Ca2Nb2O6F (Fd-3m): theory against experiment

### Volume
| source | value | notes |
|---|---|---|
| DFT (PBEsol) | 12.45 Å³/atom | calculated |
| lab | 12.95 Å³/atom | diffraction |